Within GW (G0W0@PBE), HfSSe (P3m1) is found to have a calculated bandgap of 1.2 eV.
Within HSEsol, Pb4 S5 Sn1 (I4/mmm) (on the lattice of Pb4SnSe5) is found to have a calculated bandgap of 0.6 eV. Measurements on unstrained Pb0.8Sn0.2S (alloy, Pnma) find a band gap of 1.22 eV (295 K, diffuse reflectance).